NiFe (space group Fmmm), -2% uniaxial strain along [100] by SevenNet-0 (machine-learned potential) -> volume 11.2 Å³/atom [expt.: unstrained NiFe (P4/mmm): volume 11.49 Å³/atom (diffraction)]
zinc-blende ZnSe (space group F-43m) by DFT (PBE) -> volume 23.6 Å³/atom [expt.: volume 22.55 Å³/atom (diffraction)]